C4H14Cl2N2Pd (P21/c): calculated and measured properties

Volume
- expt.: 10.42 Å³/atom (293 K, diffraction)
- calculated, r2SCAN+rVV10: 9.7 Å³/atom